Calculated properties

| formula | space group | case | theory | remark | result | experiment |
|---|---|---|---|---|---|---|
| In$_{2}$CuCo | P$\bar{6}$m2 | - | SCAN | - | density of states within about 0.2 eV of the Fermi level 0.415 states/eV per atom; mean Fermi velocity 4.666 10⁵ m/s; spin polarisation near the Fermi level -19.83 %; largest spin moment on one atom 1.456 μB | - |
| MnSSe | P2/m | - | rev-vdW-DF2 | - | density of states within about 0.2 eV of the Fermi level 0.543 states/eV per atom; spin polarisation near the Fermi level -26.47 %; largest spin moment on one atom 2.737 μB | - |
| NiPt$_{3}$Si$_{4}$ | Pm | +3% (001) biaxial strain, out-of-plane dimension fixed | PBE | - | density of states within about 0.2 eV of the Fermi level 0.288 states/eV per atom; energy relative to the unstrained cell 28.50 meV/atom; mean in-plane stress, positive in tension 9.666 GPa | - |
| rhenium ditelluride | P$\bar{3}$m1 | - | LDA | - | density of states within about 0.2 eV of the Fermi level 0.881 states/eV per atom; mean Fermi velocity 2.649 10⁵ m/s; spin polarisation near the Fermi level 45.62 %; largest spin moment on one atom 0.825 μB | - |
| NbRuSr$_{2}$O$_{6}$ | P4/mmm | -1% [110] uniaxial strain | PW91 | - | density of states within about 0.2 eV of the Fermi level 0.235 states/eV per atom; largest spin moment on one atom 0.863 μB | - |
| Zr$_{2}$Hf$_{3}$C$_{5}$ | R$\bar{3}$m | applied [0001]–[1$\bar{1}$00] shear of +3.6% | PBEsol | - | density of states within about 0.2 eV of the Fermi level 0.144 states/eV per atom; energy relative to the unstrained cell 9.881 meV/atom; shear stress 7.180 GPa | - |
| NbWO4 | I-4m2 | - | PBEsol | - | density of states within about 0.2 eV of the Fermi level 0.234 states/eV per atom; shear modulus (Hill average) 111.8 GPa; Young's modulus (Hill average) 286.8 GPa; elastic constant C11 751.8 GPa; elastic constant C12 97.96 GPa; elastic constant C13 35.67 GPa | - |
| WTaAg2 | Imm2 | at 12 GPa | r2SCAN | doubtful: the cells may differ in a second way, such as a distortion that only some of them made, so their differences needn't come from the stated change | density of states within about 0.2 eV of the Fermi level 0.742 states/eV per atom; mean Fermi velocity 3.765 10⁵ m/s | - |
| Ru$_{2}$N | I4$_{1}$/amd | - | PBEsol | - | density of states within about 0.2 eV of the Fermi level 1.217 states/eV per atom | - |
| In4AlN2Sb3 | R3m | - | PBE | doubtful | density of states within about 0.2 eV of the Fermi level 0.217 states/eV per atom | - |
| L12-ordered AuFe$_{3}$ | - | - | PBEsol | - | density of states within about 0.2 eV of the Fermi level 0.960 states/eV per atom; mean Fermi velocity 3.608 10⁵ m/s; spin polarisation near the Fermi level -66.82 %; shear modulus (Hill average) 72.83 GPa; Young's modulus (Hill average) 193.3 GPa; elastic constant C11 236.4 GPa | - |
| RbTiSSe | Pmm2 | on the lattice of KTiSSe | PBE | - | density of states within about 0.2 eV of the Fermi level 0.596 states/eV per atom; mean Fermi velocity 1.409 10⁵ m/s; spin polarisation near the Fermi level 88.04 %; largest spin moment on one atom 1.160 μB | - |
| Al$_{4}$MoNb | F222 | at 15 GPa | revTPSS | - | density of states within about 0.2 eV of the Fermi level 0.754 states/eV per atom | - |
| Al$_{2}$Ta | P6/mmm | - | SCAN | - | density of states within about 0.2 eV of the Fermi level 0.623 states/eV per atom; mean Fermi velocity 4.266 10⁵ m/s | - |
| CoLaAsO | P4/nmm | at 4 GPa | r2SCAN | - | density of states within about 0.2 eV of the Fermi level 0.261 states/eV per atom; spin polarisation near the Fermi level 34.27 %; largest spin moment on one atom 0.620 μB | - |
| FeCoPtNi | Pmmm | - | LAK | - | density of states within about 0.2 eV of the Fermi level 0.416 states/eV per atom; mean Fermi velocity 5.077 10⁵ m/s; spin polarisation near the Fermi level -36.56 %; largest spin moment on one atom 3.209 μB | - |
| RuCo2Cu | Imm2 | -3% uniaxial strain along [010] | PBEsol | - | density of states within about 0.2 eV of the Fermi level 1.271 states/eV per atom; mean Fermi velocity 2.120 10⁵ m/s; spin polarisation near the Fermi level -5.08 %; largest spin moment on one atom 1.197 μB; uniaxial stress, positive in tension -10.09 GPa | - |
| W$_{4}$TaC$_{5}$ | P$\bar{6}$m2 | - | LAK | - | density of states within about 0.2 eV of the Fermi level 0.237 states/eV per atom | - |
| Pb$_{2}$ScPS$_{6}$ | Fm$\bar{3}$m | at 4 GPa | PBEsol | - | density of states within about 0.2 eV of the Fermi level 0.412 states/eV per atom | - |
| Fe$_{2}$Mn | Fmmm | applied [001]–[100] shear of +3% | PBEsol | - | density of states within about 0.2 eV of the Fermi level 1.190 states/eV per atom; mean Fermi velocity 2.911 10⁵ m/s; spin polarisation near the Fermi level 48.54 %; largest spin moment on one atom 2.182 μB | - |
| TiHf$_{2}$N$_{3}$ | Immm | under biaxial strain of -1.5% in the (010) plane | PBEsol | - | density of states within about 0.2 eV of the Fermi level 0.358 states/eV per atom; energy relative to the unstrained cell 10.78 meV/atom; mean in-plane stress, positive in tension -10.98 GPa | - |
| TaNbC2 | R-3m | +3.6% biaxial strain in the (0001) plane | PBEsol | - | density of states within about 0.2 eV of the Fermi level 0.354 states/eV per atom; mean Fermi velocity 7.261 10⁵ m/s; energy relative to the unstrained cell 51.25 meV/atom; mean in-plane stress, positive in tension 19.82 GPa | - |
| AlTi$_{4}$C$_{2}$As | P$\bar{6}$m2 | - | optB88-vdW | - | density of states within about 0.2 eV of the Fermi level 0.597 states/eV per atom | - |
| Ir$_{2}$BaB$_{2}$ | I4/mmm | fixed BaIr$_{2}$P$_{2}$ cell | PBEsol | - | density of states within about 0.2 eV of the Fermi level 0.325 states/eV per atom; Drude plasma energy (mean over directions) 3.250 eV; Drude plasma energy (in the basal plane) 3.562 eV; Drude plasma energy (along c) 2.514 eV; resistivity times mean free path, ρλ (mean over directions) 23.59 10⁻¹⁶ Ω m²; resistivity times mean free path, ρλ (in the basal plane) 19.83 10⁻¹⁶ Ω m² | - |
| WNbTe4 | - | free-standing 2D crystal, in-plane strain: +1%, biaxial | PBE | - | density of states within about 0.2 eV of the Fermi level 0.645 states/eV per atom | - |
| Nb2CO | P3m1 | on the lattice of Nb2CN | WC | - | density of states within about 0.2 eV of the Fermi level 0.402 states/eV per atom; mean Fermi velocity 2.539 10⁵ m/s | - |
| AlVAs2I2 | Cm | - | LDA | - | density of states within about 0.2 eV of the Fermi level 0.447 states/eV per atom; spin polarisation near the Fermi level 30.68 %; largest spin moment on one atom 0.517 μB | - |
| TiZrSe$_{4}$ | - | freestanding sheet, strained -1% along both in-plane axes | PBE | - | density of states within about 0.2 eV of the Fermi level 0.191 states/eV per atom | - |
| Ti6AlSb | P-6m2 | at 7.5 GPa | PBEsol | - | density of states within about 0.2 eV of the Fermi level 1.001 states/eV per atom | - |
| InGaNAs | R3m | - | r2SCAN | - | density of states within about 0.2 eV of the Fermi level 0.093 states/eV per atom | - |
| IrTiSr$_{2}$O$_{6}$ | P4/mmm | - | LDA | - | density of states within about 0.2 eV of the Fermi level 0.371 states/eV per atom; shear modulus (Hill average) 104.2 GPa; Young's modulus (Hill average) 268.9 GPa; elastic constant C11 341.4 GPa; elastic constant C12 168.0 GPa; elastic constant C13 129.6 GPa | - |
| B2 MgAg | Pm-3m | - | PBEsol | - | density of states within about 0.2 eV of the Fermi level 0.286 states/eV per atom; mean Fermi velocity 12.86 10⁵ m/s; shear modulus (Hill average) 30.58 GPa; Young's modulus (Hill average) 80.44 GPa; elastic constant C11 88.65 GPa; elastic constant C12 64.39 GPa | C11 = 83.8 GPa (single crystal, 300 K, ultrasonic pulse-echo), C12 = 56 GPa (B2, single crystal, 298 K) |